Simulation summary

Within PET-OMat-S (machine-learned potential), cobalt germanide (CoGe) [#194] (P63/mmc starting geometry) is found to have a volume of 14 Å³/atom.

silver gold indium antimonide (AgAu5In4Sb4) [#2] ((100)-plane biaxial strain: +1%) was studied in r²SCAN, where its volume equals 24 Å³/atom.

intermetallic Rh3Pt4 [#71] (at 4 GPa) was studied in r²SCAN, where its volume equals 14 Å³/atom.

Within r²SCAN, FeCuBa2O3S [#129] ((100)-plane biaxial strain: -1.2%) is found to have a volume of 16 Å³/atom.

Within r²SCAN, hafnium titanium molybdenum silicide (HfTi4MoSi4) [#83] (-2.4% uniaxial strain parallel to [110]) is found to have a volume of 15 Å³/atom.

Measurements on C20H12N4S4 (C2/c) at ambient pressure find a volume of 11.37 Å³/atom (293 K, diffraction). Within r²SCAN+D3(BJ), C20H12N4S4 [#15] (at 3 GPa) is found to have a volume of 9 Å³/atom.

Within r²SCAN, NbMo [Pm-3m] is found to have a volume of 17 Å³/atom.

Within optPBE-vdW, Y3In4Al2 [C2/m] is found to have a volume of 24 Å³/atom.

zirconium titanium silicide (ZrTiSi) [#62] was studied in SOGGA, where its volume equals 17 Å³/atom.

Within r²SCAN, intermetallic Ta4TiV3Fe4 [#10] is found to have a volume of 14 Å³/atom.

Experiment gives unstrained TiRuSi (Ima2) a volume of 14.16 Å³/atom (diffraction). Within PET-MAD-S 1.6 (machine-learned potential), titanium ruthenium silicide (TiRuSi) [#62] (+2% uniaxial strain parallel to [010]) is found to have a volume of 14 Å³/atom.

Within MACE-MPA-0 (machine-learned potential), cobalt nickel platinum germanide (CoNi3PtGe) [#156] is found to have a volume of 12 Å³/atom.